Simulation summary

Measurements on Pd2Si (P-62m) find a plasma energy of 2.8 eV (Drude fit to optical constants). With PBEsol, we obtain for Pd2Si (R-3m) an average DOS within approximately ±0.2 eV of the Fermi level of 0.241 states/eV per atom, a shear modulus (VRH average) of 62.29 GPa, a VRH-averaged elastic modulus E of 167.4 GPa, a Drude plasma energy ħω_p averaged over directions of 6.026 eV, an ab-plane unscreened plasma frequency of 6.246 eV and an unscreened plasma frequency along c of 5.560 eV.
Calculations on Sc6P3TeSe2 (No. 12) with PBEsol yield a bulk modulus B of 92 GPa.
With HSE06+D3(BJ), we obtain for iron monosulfide (No. 129) ([100] axis strained uniaxially by -2%) an average DOS within approximately ±0.2 eV of the Fermi level of 0.274 states/eV per atom, an avg. Fermi velocity vF of 4.933 10⁵ m/s, an energy difference ΔE with respect to the unstrained lattice of 1.207 meV per atom and an axial stress under uniaxial loading (tensile positive) of -0.708 GPa.
Calculations on InGa3NP2As (Pmm2) (-3% biaxial strain in the (001) plane) with MACE-MPA-0 (machine-learned potential) (remark: without LO-TO splitting) yield a highest-frequency Γ mode without LO–TO splitting of 474 cm-1.
Calculations on Sn4Ge7Pb (No. 156) with PBEsol yield a density of 5.871 g cm⁻³, an average nearest-neighbor distance of 2.597 Å, a length of lattice vector a of 4.272 Å, a c-axis length of 21.31 Å and a mean bond length between the Pb site and its 4 nearest neighbours of 2.696 Å.
In experiments on unstrained NbC (Fm-3m), the volume is 11.16 Å³/atom (diffraction). Calculations on B1 niobium(IV) carbide ([111] axis strained uniaxially by +0.75%) with optB88-vdW yield a volume of 11.5 Å3/atom.
With r2SCAN, we obtain for Al2Tl2SSe3 (No. 156) (ε_biax = -3% in the (0001) plane, all other strains zero) an energy difference ΔE with respect to the unstrained lattice of 19.50 meV per atom and a ⟨σ∥⟩ (tension positive) of -4.824 GPa.
Measurements on unstrained ZrC (Fm-3m) find a zone-centre TO phonon of 13 THz (zone-centre optical mode, TO and LO not distinguished). Calculations on B1 zirconium(IV) carbide ([111] axis strained uniaxially by +2%) with HSEsol (remark: without LO-TO splitting) yield a highest-frequency Γ mode without LO–TO splitting of 433 cm-1.
With SCAN0, we obtain for SrAgSeCl (No. 129) (in the SrAgTeCl lattice) a calculated minimum direct energy gap of 2.668 eV.
Calculations on BaSr3H4N4 (Imm2) with PBEsol yield a bulk modulus B of 46 GPa.
Calculations on the barium strontium silver selenide Ba3SrAg4Se6 (No. 8) (ε_biax = -1.5% in the (100) plane, all other strains zero) with PBEsol (remark: doubtful: two programs disagree under PBEsol) yield an energy difference ΔE with respect to the unstrained lattice of 4.470 meV per atom.
Calculations on BeZnSnSiP4 (No. 82) with PBEsol yield an E_form of -0.25 eV/atom.
Calculations on the potassium sodium antimonide KNa2Sb (No. 225) (-0.8% isotropic strain within the (001) plane) with PBEsol yield a density of 3.053 g cm⁻³, an average nearest-neighbor distance of 3.319 Å, a distance from sodium to the closest atom in its first coordination shell of 3.319 Å, a first-shell Na bond distance (max.) of 3.319 Å and a lattice strain Δd/d0 of the (001) planes of 0.709 %.
With HSE06, we obtain for the barium palladium gold phosphide Ba2PdAuP2 (No. 187) (at 4 GPa) a calculated band-gap energy of 0.00 eV.
With HSE06, we obtain for CaIn2PbIBr5 (P1) a polycrystalline longitudinal sound velocity of 2.340 km/s, a transverse acoustic velocity vT in polycrystalline form of 1.145 km/s and an elastic-constant Debye temperature TD of 113.0 K.
With r2SCAN, we obtain for La3YB4S12 (No. 6) (remark: without LO-TO splitting) a highest-frequency Γ mode without LO–TO splitting of 961 cm-1.
With PBEsol, we obtain for the tantalum zinc germanide TaZnGe2 (No. 123) a basal-plane ρλ of 8.270 10⁻¹⁶ Ω m² and a c-axis resistivity scaling figure of merit (ρ0λ) of 9.361 10⁻¹⁶ Ω m².
As measured, unstrained SrTiO3 (perovskite) has a band gap of 3.2 eV (indirect, approximate). With HSE06, we obtain for strontium titanium oxide (No. 148) (+3% isotropic strain within the (10-10) plane) a calculated band-gap energy of 5.22 eV.
Calculations on CsCu3SSe (No. 156) with HSE06 yield a lowest ω_opt(Γ) (< 0 if imaginary) of 49.30 cm-1.
With PET-OMat-S (machine-learned potential), we obtain for the rubidium copper hafnium sulfide Rb2Cu2HfS4 (No. 21) a volume of 24.8 Å3/atom.
With PBEsol, we obtain for the hafnium zirconium lead oxide HfZr2PbO8 (No. 121) (at 5 GPa) a static dielectric constant ε0 of 50.4.
With PET-OMat-S+D3(BJ) (machine-learned potential), we obtain for intermetallic FeRu3Ga12 (No. 38) a shear modulus (VRH average) of 63.88 GPa, a VRH-averaged elastic modulus E of 161.2 GPa, a largest normal-mode wavenumber at the simulation cell's Brillouin-zone center of 323.9 cm-1, a mixing energy relative to FeGa3 and RuGa3 in the P42/mnm structure of 6.778 meV per atom, a Voigt-Reuss-Hill Poisson ratio ν_VRH of 0.262 and a polycrystalline longitudinal sound velocity of 5.219 km/s.
Calculations on Ti2BTe (No. 166) (in the Hf2BTe lattice) with SOGGA yield a calculated band-gap energy of 0.00 eV.
Calculations on intermetallic BaCoIrCu (No. 8) with r2SCAN yield a net magnetic moment μ of 0.45 μB per atom.
With r2SCAN, we obtain for intermetallic Hf2NbRh6Zn3 (No. 71) ([010] axis strained uniaxially by -1.5%) a length of lattice vector a of 4.420 Å, a b-axis length of 6.102 Å, a c-axis length of 13.26 Å, a density of 11.74 g cm⁻³, an average nearest-neighbor distance of 2.665 Å and a distance from rhodium to the closest atom in its first coordination shell of 2.648 Å.
With vdW-DF, we obtain for intermetallic SrLaCdIn (No. 216) an average DOS within approximately ±0.2 eV of the Fermi level of 0.646 states/eV per atom and an avg. Fermi velocity vF of 3.635 10⁵ m/s.
With HSE06, we obtain for Ga5N4As (I-4m2) (on the lattice of Al5N4As) an average DOS within approximately ±0.2 eV of the Fermi level of 0.050 states/eV per atom.
As measured, Bi2O2BrI (alloy, P4/nmm) has a band gap of 1.86 eV (optical absorption edge). Calculations on Bi2O2BrI (P4mm) with PBEsol+D3(BJ) (remark: doubtful: it relaxed to a cell whose proportions differ from the given one's by over 8%) yield a calculated band-gap energy of 1.62 eV.
With HSE06, we obtain for the zirconium gallium silicide ZrGaSi2 (No. 139) a lowest ω_opt(Γ) (< 0 if imaginary) of 83.73 cm-1.
With PBEsol, we obtain for the lanthanum scandium sulfide LaScS2 (No. 166) (in the LaYS2 lattice) a lowest ω_opt(Γ) (< 0 if imaginary) of 92.74 cm-1, a phonon-limited in-plane resistivity ρab at 300 K of 28.73 uOhm cm, a phonon resistivity ρph parallel to c at T = 300 K of 24.16 uOhm cm, a total EPC strength λ of 0.476 and an electron MFP at 300 K of 4.822 nm.
With LDA, we obtain for Ti2SSeTe2 (No. 156) (-3.6% isotropic strain within the (0001) plane) a volume of 21.0 Å3/atom.
Calculations on WV3N4 (Pmm2) with MACE-MPA-0 (machine-learned potential) yield a lowest ω_opt(Γ) (< 0 if imaginary) of 134.3 cm-1.